crystal  symmetry  system  functional  remark  result  experimental value
C (carbon)  Fd-3m  (111)-oriented surface, film thickness: 10.3 Å, termination: H  DFT (PBEsol)  -  CBM depth below vacuum 0.78 eV  -
Pd₂Au₃  C2/m  (100)-oriented surface, 8.1 Å thin film  PET-OMat-S (machine-learned potential)  -  γ_surf 1.23 J m⁻²  -
ZnSiP₂ (zinc silicon phosphide)  R3m  (11-20)-oriented surface, 7.6 Å thin film  DFT (PBE)  doubtful: it includes the strain energy of another functional's geometry  γ_surf 0.52 J m⁻²  -
Sr₃P₄  Fdd2  (010)-oriented surface, 12.9 Å thin film  DFT (PBEsol)  -  computed band gap Eg 0.91 eV  -
Ag (silver)  -  -  optB88-vdW  -  VRH Poisson's ratio 0.364; longitudinal sound velocity vl (polycrystalline) 3.584 km/s; vt (polycrystal) 1.656 km/s; Debye temperature from elastic constants 211.9 K  Poisson's ratio = 0.369, longitudinal speed of sound = 3700 m/s (298 K, approximate typical value), transverse speed of sound = 1.61 km/s (polycrystal, 295 K), Debye temperature = 216 K (single crystal, from elastic constants, from literature single-crystal elastic constants)
calcite-type indium borate  -  -  DFT (PBEsol)  -  ΔEf -2.11 eV per atom  -
ordered Hf₀.₈Zr₀.₂C  R-3m  -  DFT (PBE)  -  ΔEf -1.00 eV per atom  -
wurtzite AlN  P63mc  -  DFT (PBEsol)  doubtful: it includes the strain energy of another functional's geometry  ΔEf -1.45 eV per atom  formation enthalpy = -318 kJ/mol, or -1.65 eV/atom (hexagonal, 298.15 K)
TaTi₃Si₄  Pmmm  neutral Ti vacancy (site 1 of 3), supercell of 32 atoms  DFT (PBE)  -  DOS within ~0.4 eV of EF 0.586 states/eV per atom  -
Si₅C₃Ge₂  Cm  -  DFT-LDA  -  DOS within ~0.4 eV of EF 0.109 states/eV per atom  -
Pb₂ZrTiO₆ (PZT 50/50)  P4mm  -  DFT (PBE)  -  unit cell dimension a 5.666 Å; c-axis lattice parameter 4.442 Å; density 7.562 g cm⁻³; mean nearest-neighbor separation 2.044 Å; average distance from Pb to its 4 nearest neighbors 2.531 Å  -
molybdomenite (lead selenite)  -  -  rev-vdW-DF2  -  unit cell dimension a 4.522 Å; unit-cell edge length b 5.563 Å; c-axis lattice parameter 6.615 Å; density 6.959 g cm⁻³; mean nearest-neighbor separation 1.892 Å; lattice angle β of the conventional cell 106.6 °  a = 4.544, b = 5.514, c = 6.634 Å (single crystal, single-crystal X-ray diffraction, on the paper's own axes), density = 7.07 g/cm³ (molybdomenite, synthetic)
LiFeAs (lithium iron arsenide)  -  (100) film, t ≈ 8 Å, outermost Li atoms replaced with Ag  DFT-LDA  -  E_vac − EF 4.80 eV  -
BaTaS₃  P6₃/mmc  (10-10)-oriented surface, 11.8 Å thin film  DFT (PBEsol)  -  γ_surf 0.29 J m⁻²  -
AgSi₄  Fmmm  (100)-oriented surface, 9.8 Å thin film  SCC-DFTB (tight binding)  -  γ_surf 0.47 J m⁻²  -
In₂Ga₂P₃As  Amm2  -  GW (G0W0@PBE)  -  computed band gap Eg 1.25 eV  -
Bi₂Te₃ (bismuth telluride)  R-3m  sheet, 2-layer-thick film  PBE+D3(BJ)  -  CBM depth below vacuum 4.42 eV  Bi2Te3 (R-3m): electron affinity = 5.2 eV
Cd₂PI  P3m1  (11-20)-oriented surface, 10.9 Å thin film  DFT (PBEsol)  -  CBM depth below vacuum 4.03 eV  -
ordered In₀.₇₅Ga₀.₂₅Sb  P-43m  -  r2SCAN meta-GGA  -  modulus of rigidity (Hill average) 23.40 GPa; E_VRH 59.25 GPa; C11 63.79 GPa; C12 31.38 GPa; C44 29.94 GPa; maximum zone-centre phonon frequency ω_max of the modelled cell 192.7 cm-1  -
HfTiSi2  P21/m  (010) surface, 7.4 Å film  r2SCAN meta-GGA  -  DOS within ~0.2 eV of EF 0.515 states/eV per atom  -
ordered SnS₁.₅Se₀.₅  Pm  sheet, 2-layer-thick film  PBE+D3(BJ)  -  cleavage energy 0.34 J m⁻²  -
Al₂CO (aluminum monoxycarbide)  P-6m2  neutral O vacancy, 32-site supercell, all Δμ = 0 relative to the elemental phases  SevenNet-0 (machine-learned potential)  -  defect formation energy 4.77 eV  -
SrPt₂  Fd-3m  neutral Pt vacancy, 24-atom simulation cell, Pt-rich chemical potentials  SCAN  doubtful: it includes the strain energy of another functional's geometry  defect formation energy 2.32 eV  -
Mg3ZnS2Se2  Fmm2  -  PET-OMat-S+D3(BJ) (machine-learned potential)  -  volume per atom 23.2 Å3/atom  -